Computed values

With PET-OMAD-S (machine-learned potential), we obtain for SbTe5 in P2/m, #10 (+3% isotropic strain within the (001) plane) (remark: without LO-TO splitting) an ω_max(Γ) of 134 cm^-1.

Calculations on NiAs-type RhBi in P63/mmc with HISS (remark: without LO-TO splitting) yield an ω_max(Γ) of 229 cm^-1.

With HSE06, we obtain for AgAuCuTaTe4 in P222, #16 (remark: without LO-TO splitting) an ω_max(Γ) of 211 cm^-1.

Calculations on Sn3Se4Te2 in P3m1 with r2SCAN+D3(BJ) (remark: without LO-TO splitting) yield an ω_max(Γ) of 243 cm^-1.

Calculations on HfPt2 in I4/mmm, #139 with PET-OMat-S (machine-learned potential) (remark: without LO-TO splitting) yield an ω_max(Γ) of 147 cm^-1.

Calculations on Nb4InGaC2 in P-6m2 with MACE-MPA-0 (machine-learned potential) (remark: without LO-TO splitting) yield an ω_max(Γ) of 512 cm^-1.

With MEAM (force field), we obtain for L12 TiPd3 in Pm-3m, #221 (-2% isotropic strain within the (001) plane) (remark: without LO-TO splitting) an ω_max(Γ) of 269 cm^-1.

Experiment gives Ga (Cmce) a highest zone-centre phonon of 246 cm⁻¹ (Raman scattering). Calculations on gallium in Cmcm, #63 with PET-OMAD-S (machine-learned potential) (remark: without LO-TO splitting) yield an ω_max(Γ) of 182 cm^-1.